DFT results

Compound, Symmetry, System, Theory, Remark, Result, observed
Si2CSn, "R3m, rhombohedral", under 2 GPa, LDA, -, volume 16 Å3/atom, -
NbSi2, I4/mmm, on the lattice of WSi2, PET-MAD-S 1.6 (machine-learned potential), -, lowest ω_opt(Γ) (< 0 if imaginary) 325.1 cm⁻¹, -
WSiGe, "P3212, trigonal", uniaxial strain ∥ [0001]: -1.5%, GGA-PBEsol, -, ΔE vs. the undeformed cell 3.247 meV per atom; axial stress under uniaxial loading (tensile positive) -4.979 GPa, -
VZrSe4, -, isolated sheet, GGA-PBE, -, total magnetic moment per atom 0.2 μB/atom, -
Ba3Pb2O7, I4/mmm, -, AM05, -, volume 17 Å3/atom, -
sperrylite (PtAs2), -, -, PET-MAD-S 1.6 (machine-learned potential), -, lowest ω_opt(Γ) (< 0 if imaginary) 96.76 cm⁻¹, -
PbB2CGe, Ima2, at 6 GPa, revPBE, doubtful, DOS near EF (about ±0.2 eV) 0.152 states/eV per atom, -
PdNi3Si4, "Pm, monoclinic", uniaxial strain ∥ [100]: +0.5%, GGA-PBE, -, DOS near EF (about ±0.2 eV) 0.316 states/eV per atom; ΔE vs. the undeformed cell 0.167 meV per atom; axial stress under uniaxial loading (tensile positive) 1.005 GPa, -
Nb2O5, P2/m, -, MACE-MPA-0 (machine-learned potential), doubtful, formation enthalpy -2.7 eV atom⁻¹, "formation enthalpy -454 kcal/mol (high-temperature form, 298 K)"
VW4N5, "P-6m2, hexagonal", ε_biax = -0.75% in the (0001) plane, GGA-PBE, -, volume 10 Å3/atom, -
GaAlN2, "R-3m, rhombohedral", ε_biax = +1% in the (0001) plane, revPBE+D3, -, volume 9 Å3/atom, -
h-TiAl2, -, uniaxial strain ∥ [100]: +2.4%, MEAM (force field), -, lowest ω_opt(Γ) (< 0 if imaginary) 167.7 cm⁻¹, -
HfZrGe2O8, I-4, "-4.5% uniaxial strain along [001], other dimensions held", GGA-PBEsol, -, average nearest-neighbor distance 1.827 Å; shortest Zr–neighbor distance in the first coordination shell 2.134 Å; maximum first-shell bond length around zirconium 2.182 Å, -
Sr2ZrHfO6, "Amm2, orthorhombic", -, GGA-PBE, -, computed Eg 3.7 eV, -
Pt3PdGeSi3, "Pm, monoclinic", -, revPBE, -, DOS near EF (about ±0.2 eV) 0.263 states/eV per atom, -
perovskite LaNiO3, "R-3c, rhombohedral", -, PBEsol+U, -, DOS near EF (about ±0.2 eV) 0.281 states/eV per atom, -
Cd10SSe8Te, Cm, -, GGA-PBEsol, doubtful: the gap is so narrow that the bands may be inverted, orientationally averaged effective hole mass (harmonic average) 0.141 m_0, -
Mn2Co3Pt, "Cmmm, orthorhombic", -, LDA, -, total magnetic moment per atom 1.5 μB/atom, -
Si3N4, "P63/m, hexagonal", under 20 GPa, PBEsol+D3(BJ), -, volume 10 Å3/atom, "Si3N4 (P63/m) at ambient pressure: volume 10.39 Å³/atom (150 K, diffraction)"
CoNiSi4, "P4/mmm, tetragonal", -, GGA-PBE, -, volume 13 Å3/atom, -
auricupride (AuCu3), -, -, GGA-PBE, -, volume 14 Å3/atom, volume 13.08 Å³/atom (diffraction)
B2 FeCo, Pm-3m, -, EAM (force field), -, K0 188 GPa, bulk modulus 188 GPa (300 K)
Cs2AgSbBr6 double perovskite, "Fm-3m, cubic", ε_biax = -1% in the (001) plane, LDA, -, volume 32 Å3/atom, -
YLaSiGeO7, P1, +1.2% biaxial strain in the (010) plane, GGA-PBEsol, doubtful, orientationally averaged effective hole mass (harmonic average) 2.426 m_0, -